With r2SCAN+rVV10, we obtain for In2Tl2Te3 [R-3m, rhombohedral] (no spin) a V/N of 35.8 Å³ per atom.

Calculations on Sr2Sb [I4/mmm, tetragonal] with DFT (PBEsol) yield a V/N of 36.1 Å³ per atom. Measurements on Sr2Sb (I4/mmm) find a volume of 36.29 Å³/atom (diffraction).

With r2SCAN+rVV10, we obtain for Th2BaSe4S2 [Immm, orthorhombic] a V/N of 27.5 Å³ per atom.

With r2SCAN+rVV10, we obtain for ordered KGa0.5Al0.5Si [P-4m2, tetragonal] a V/N of 24.4 Å³ per atom.

Calculations on SrAgSb [P63/mmc] with r2SCAN meta-GGA yield a V/N of 28.6 Å³ per atom. In the lab, it shows a volume of 27.93 Å³/atom (diffraction).

With r2SCAN+D4, we obtain for antimonyl bromide [Pnma, orthorhombic] a V/N of 25.1 Å³ per atom.

Calculations on LiBiC2O6 [Pmn21, orthorhombic] with r2SCAN meta-GGA yield a V/N of 11.2 Å³ per atom.

With r2SCAN meta-GGA, we obtain for sodium aluminum molybdate [C2/c, monoclinic] a V/N of 14.0 Å³ per atom. Experimentally, it has a volume of 14.07 Å³/atom (diffraction).

With r2SCAN meta-GGA, we obtain for Nb2TaO3 [P4/mmm, tetragonal] a V/N of 12.5 Å³ per atom.

Calculations on Th2PtGe2 [P-4m2] with r2SCAN meta-GGA yield a V/N of 25.6 Å³ per atom.

Calculations on LaNi2P2 [I4/mmm] with r2SCAN meta-GGA yield a V/N of 16.0 Å³ per atom. As measured, it has a volume of 15.47 Å³/atom (diffraction).

Calculations on BiIrTe [P213] with rev-vdW-DF2 yield a V/N of 23.8 Å³ per atom.

Calculations on SnMn2As2 [P-3m1, trigonal] with r2SCAN+rVV10 yield a V/N of 21.6 Å³ per atom.

Calculations on dithallium tritelluride [Pnma, orthorhombic] with r2SCAN meta-GGA yield a V/N of 35.9 Å³ per atom. In experiments on Tl2Te3 (Cc), the volume is 32.91 Å³/atom (diffraction).

With r2SCAN meta-GGA, we obtain for SiH [Pnma] a V/N of 15.3 Å³ per atom. As measured, SiH (P-3m1) has a volume of 17.15 Å³/atom (diffraction).

With r2SCAN meta-GGA, we obtain for Nb4Na2O11 [Cm, monoclinic] a V/N of 13.1 Å³ per atom. In the lab, Nb4Na2O11 (C2/c) shows a volume of 12.01 Å³/atom (diffraction).

With r2SCAN meta-GGA, we obtain for cubic barium metastannate a V/N of 14.1 Å³ per atom. In the lab, it shows a volume of 13.87 Å³/atom (diffraction).

With r2SCAN meta-GGA, we obtain for SmBiAs2O8 [I-4, tetragonal] a V/N of 12.5 Å³ per atom.

With r2SCAN meta-GGA, we obtain for alpha-TiO [C2/m] a V/N of 10.7 Å³ per atom. In experiments on it, the volume is 10.80 Å³/atom (diffraction).

Calculations on Pt4Y5 [P41212, tetragonal] with r2SCAN meta-GGA yield a V/N of 23.1 Å³ per atom.

Calculations on tin niobate [R3m, rhombohedral] with r2SCAN+rVV10 yield a V/N of 14.0 Å³ per atom. As measured, SnNb2O6 (C2/c) has a volume of 12.87 Å³/atom (diffraction).

Calculations on BaB2O6H4 [C2/m, monoclinic] with r2SCAN meta-GGA yield a V/N of 10.9 Å³ per atom.

With r2SCAN+rVV10, we obtain for NiBi6Cl [C2/m] a V/N of 31.0 Å³ per atom.

With r2SCAN meta-GGA, we obtain for Na2NO3I [R32, rhombohedral] a V/N of 19.3 Å³ per atom.